Calculated properties

Formula	Symmetry	System	Method	Average volume per atom [Å^3/atom]	experiment
A15 V3Sb	Pm-3n	-	LAK	15.3	volume = 14.71 Å³/atom (diffraction)
rhombohedral W5Ti3	R32	-	r2SCAN meta-GGA	16.2	-
C15 ZrMo2	Fd-3m	-	EAM (force field)	18.1	volume = 18.15 Å³/atom (diffraction)
MgO	Fm-3m	-	revPBE+D3(BJ)	9.4	volume = 9.28 Å³/atom (77 K, diffraction)
tetragonal CaMoO4	I4_1/amd	-	DFT (PBE)	15.4	CaMoO4 (I41/a): volume = 12.99 Å³/atom (298 K, diffraction)
fluorite CdF2	Fm-3m	-3% uniaxial strain along [001]	DFT (PBEsol)	12.8	unstrained CdF2 (Fm-3m): volume = 13.03 Å³/atom (diffraction)
orthorhombic AlB2N3	Cmc2_1	-	PET-OMAD-S (machine-learned potential)	7.2	-
rock-salt KCl	-	at 4 GPa	PET-OMAD-S (machine-learned potential)	26.1	KCl (Fm-3m) at ambient pressure: volume = 30.94 Å³/atom (diffraction)
cubic La3ScP4	Pm-3m	-	DFT (PBEsol)	24.8	-
δ-TiH2	Fm-3m	-	DFT (PBEsol)	7.0	volume = 7.25 Å³/atom (diffraction)
tetragonal Sc2GaN3	I4/mmm	-4.5% uniaxial strain along [001]	DFT (PBEsol)	10.5	-
trigonal RuIr	P-3m1	-	SevenNet-0 (machine-learned potential)	14.2	-